Simulation summary

As2PSc6Se3 (C2/m, No. 12) (ε = +2.4% along [100], all other strain components zero) was studied in r2SCAN+D3(BJ), where its calculated E_gap equals 0.00 eV.
Within MS2, ordered Fr3SeI0.5Br0.5 (P-6m2, No. 187) is found to have a calculated E_gap of 1.73 eV.
Within OFR2, C2TiW2 (Immm, No. 71) is found to have a cell volume per atom of 11.7 Å³ per atom.
AgGa2Ni2 (P-3m1, No. 164) (in the Pt2AgGa2 lattice) was studied in DFT-r2SCAN, where its lowest optical phonon frequency at Γ (imaginary shown as negative) equals 83.15 1/cm.
Within optB88-vdW, Hf3Se4Te2 (C2/m, No. 12) is found to have an enthalpy of formation of -1.24 eV/atom.
AuBiCaSr (F-43m, No. 216) was studied in DFT (LDA), where its enthalpy of formation equals -0.87 eV/atom.
Within PET-OMat-S (machine-learned potential), HgLi2S2 (I4/mmm, No. 139) (remark: without LO-TO splitting) is found to have a highest optical phonon frequency at Γ of 355 1/cm.
MnNi5 (Cmmm, No. 65) was studied in MS-B86bl, where its net spin moment equals 1.14 μB per atom.
Within SCAN, Ca4Ga3LiN6 (Im-3m, No. 229) is found to have a cell volume per atom of 16.0 Å³ per atom.
Within DFT-PBEsol, tetragonal scheelite BiO4V (+2% [001] uniaxial strain) is found to have a static k value of 58.9. Measurements on unstrained BiO4V (C2/c) find a static permittivity of 68 (ceramic, microwave frequency).
Within DFT-HSE06, ordered Sn0.5Ge0.5S2 (P21, No. 4) is found to have an enthalpy of formation of -0.30 eV/atom.
Within LC-ωPBE, CSi (Imm2, No. 44) ((100)-plane biaxial strain: -0.8%) is found to have a calculated E_gap of 6.40 eV. Experimentally, unstrained CSi (6H, P63mc) has a band gap of 3.0 eV (UV-Vis-NIR transmission).